Within PET-OMAD-S (machine-learned potential), intermetallic LaGa₃Al (I4mm, tetragonal) (remark: doubtful: it relaxed to a cell whose proportions differ from the given one's by over 8%) is found to have a V/N of 20.0 Å³ per atom.
Pd2Sn3 (P63/mmc) was studied in r2SCAN meta-GGA, where its V/N equals 21.5 Å³ per atom.
Ag2CuAl (P4mm) was studied in r2SCAN meta-GGA, where its V/N equals 15.1 Å³ per atom.
Within DFT (PBEsol), intermetallic V₂FeNi₃Zn₆ (I4mm, tetragonal) (remark: doubtful) is found to have a V/N of 12.2 Å³ per atom.
Within MACE-MPA-0 (machine-learned potential), Sc3Au2Al2Zn2 (Cm) is found to have a V/N of 18.3 Å³ per atom.
Within SevenNet-l3i5 (machine-learned potential), Cs₂Zn₇CdP₂As₄ (Fmm2, orthorhombic) is found to have a V/N of 24.0 Å³ per atom.
Within HSE06 hybrid DFT, Zr3RuLi2 (P4/mmm) is found to have a V/N of 18.1 Å³ per atom.
thortveitite-type Co₂P₂O₇ was studied in DFT (PBEsol), where its V/N equals 10.6 Å³ per atom. Experimentally, it has a volume of 11.36 Å³/atom (298 K, diffraction).
Within Stillinger-Weber (force field), Cd₂Hg₂S₃Se (Pm, monoclinic) is found to have a V/N of 25.7 Å³ per atom.
Bi3Se4 (R-3m) was studied in rev-vdW-DF2, where its V/N equals 29.1 Å³ per atom. Experiment gives Bi3Se4 (R-3m) a volume of 29.67 Å³/atom (diffraction).
Within DFT (PBEsol), intermetallic Ta₃NbW₃ (Amm2, orthorhombic) (remark: doubtful: it relaxed to a cell whose proportions differ from the given one's by over 8%) is found to have a V/N of 16.6 Å³ per atom.
Within r2SCAN meta-GGA, Hf8Co4SnSb3 (Cm) is found to have a V/N of 19.3 Å³ per atom.